Simulation summary

Formula; Symmetry; System; experiment; Theory; Remark; Volume per atom [Å³ per atom]
tetragonal yttrium orthovanadate; I4_1/amd, no. 141; -; volume 13.28 Å³/atom (diffraction); r²SCAN; -; 13
trigonal Pd2Tl3; P-3m1, no. 164; -0.8% biaxial strain parallel to (10-10); -; PET-OMat-S (machine-learned potential); -; 23
Ag2PdS2; Cmc21; -; -; SevenNet-l3i5 (machine-learned potential); doubtful: it relaxed to a cell whose proportions differ from the given one's by over 8%; 20
chalcopyrite-type zinc silicon phosphide; -; +1.5% biaxial strain parallel to (001); -; GGA-PBEsol; -; 19
monoclinic CaRu2S4O2; C2, no. 5; -; -; SCAN+rVV10; -; 16
SnSiGe2; Pmn21; -; -; r²SCAN; -; 25
orthorhombic GaAlBAs3; Imm2, no. 44; -; -; PET-MAD-S 1.6 (machine-learned potential); -; 20
LaCuZnAl2; I-4m2; -; -; r2SCAN+D4; -; 19
BaY3Pd; Pm-3m; -; -; PET-OMat-S (machine-learned potential); -; 35
CdAlInGeSbAs3; P1; -; -; r²SCAN; -; 27
MgHg2ZnSe4; P-42m; -; -; GGA-PBEsol; -; 26
rhombohedral Sn3SiO8; R-3, no. 148; -; -; GGA-PBEsol; -; 10
monoclinic arsenic triselenide; C2/m, no. 12; -; volume 23.13 Å³/atom (diffraction); HSE06+D3(BJ); -; 22
tetragonal LaLuScMg3; I4/mmm, no. 139; -; -; MACE-MPA-0 (machine-learned potential); -; 27
CsTlLi2Sn2S4; Cm; -; -; HSE; doubtful: it relaxed to a cell whose proportions differ from the given one's by over 8%; 29
cubic Pd3In; Pm-3m, no. 221; +0.75% biaxial strain parallel to (111); -; OFR2; -; 16
tetragonal TaAg2Cu3; P4mm, no. 99; 4 GPa; -; GGA-PBEsol; -; 14
tetragonal SrMg2Sn2; I4/mmm, no. 139; -; -; GGA-PBEsol; -; 28
Hf2RhCu3; P4mm; at 16 GPa; -; PET-OMat-S (machine-learned potential); -; 14
Ta4NiCo; I422; +0.5% uniaxial strain along [001]; -; EAM (force field); -; 16
rhombohedral Ba3Ca3Bi2SbH3; R32, no. 155; 4 GPa; -; r²SCAN; -; 26
monoclinic Mo3Pt; P2/m, no. 10; -; Mo3Pt (Pm-3n): volume 15.50 Å³/atom (diffraction); PET-OMat-S (machine-learned potential); -; 16
orthorhombic Y2Pt2Sn; Immm, no. 71; -; -; GGA-PBEsol; -; 21
Cu2InGaTe4; I-42m; +1% biaxial strain in the (001) plane; -; N12; -; 29